| crystal | symmetry | measured | theory | remark | average electron effective mass [mₑ] |
|---|---|---|---|---|---|
| monoclinic Bi1 Se3 Sr1 | C2/m | - | LDA | - | 0.22 |
| MgPb3S2Se2 | Pmm2 | - | vdW-DF2 | - | 0.17 |
| tetragonal Hf1 O8 Si1 Sn2 | I-4m2 | - | r2SCAN | - | 0.34 |
| Bi2O2Se | Immm | Bi2O2Se (tetragonal anti-ThCr2Si2 type, I4/mmm): electron mass = 0.17 m_e (single crystal, in the basal plane, Shubnikov-de Haas) | PBEsol+D3(BJ) | doubtful | 0.26 |
| rhombohedral Hg2 Mg1 S4 Zn1 | R3m | - | r2SCAN | - | 0.12 |
| trigonal Ag2 Sr1 Te2 | P-3m1 | - | SCAN | - | 0.12 |
| AgVF6 | C2/m | - | PBEsol | doubtful | 2.96 |
| orthorhombic Al1 As2 B2 P1 | Imm2 | - | TASK | - | 0.35 |
| rhombohedral Al3 In1 N8 Sc4 | R3m | - | r2SCAN+D3(BJ) | - | 0.43 |
| triclinic Ge3 S6 Se2 Si1 | P1 | - | r2SCAN | - | 0.74 |
| tetragonal Cu1 Ga1 Hg2 S4 | I-4 | - | HISS | - | 0.15 |
| trigonal Al1 Ga4 P6 Y1 | P3m1 | - | PBEsol | doubtful | 0.93 |
| cubic Ag1 As1 Ba2 | Fm-3m | - | r2SCAN | - | 0.15 |
| orthorhombic Br3 Cu1 Fr4 | Cmmm | - | r2SCAN | - | 0.55 |
| cubic Co1 Si1 V1 | F-43m | - | LDA | - | 0.32 |
| rhombohedral Fe3 P2 Ti2 | R3m | - | WC | doubtful | 1.21 |
| cubic As1 Nb1 Os1 | F-43m | - | HSE06 | - | 0.29 |
| chalcopyrite BeGeN2 | - | - | HLE16 | - | 0.38 |
| rhombohedral Br6 In1 Sr2 Tl1 | R3 | - | r2SCAN | - | 1.09 |
| tetragonal N4 Sc2 Sn1 Zn1 | I-4 | - | r2SCAN+D3(BJ) | - | 0.52 |
| monoclinic Cd5 S4 Te2 Zn1 | Cm | - | rev-vdW-DF2 | doubtful: the gap is so narrow that the bands may be inverted | 0.07 |
| monoclinic S4 Se1 Te1 Zn6 | Cm | - | GLLB-SC | - | 0.17 |
| orthorhombic Bi2 S2 Se1 | Immm | - | r2SCAN | - | 0.18 |
| triclinic As1 Ga2 P1 S6 Se2 | P1 | - | LDA | - | 0.90 |